Calculated properties

rev-vdW-DF2 predicts that NbOBr3 (Aem2) has a computed energy gap of 1.72 eV.

HSE gives Ga$_3$AgAsPSe$_2$ (P2) (Pmm2-ordered) a cell length a of 3.947 angstrom, a unit-cell edge length b of 11.94 angstrom, a length of lattice vector c of 3.951 angstrom, a ρ of 5.179 g cm⁻³ and an average nearest-neighbor distance ⟨d$_{NN}$⟩ of 2.444 angstrom.

EAM (force field) gives Au6Cu5 (Immm) a bulk modulus B of 131 GPa.

HSE predicts that rock salt YN (Fm$\bar{3}$m) (+0.75% uniaxial strain parallel to [001]) has a V/N of 14.6 Å^3/atom. Measurements on unstrained YN (Fm-3m) find a volume of 14.65 Å³/atom (diffraction).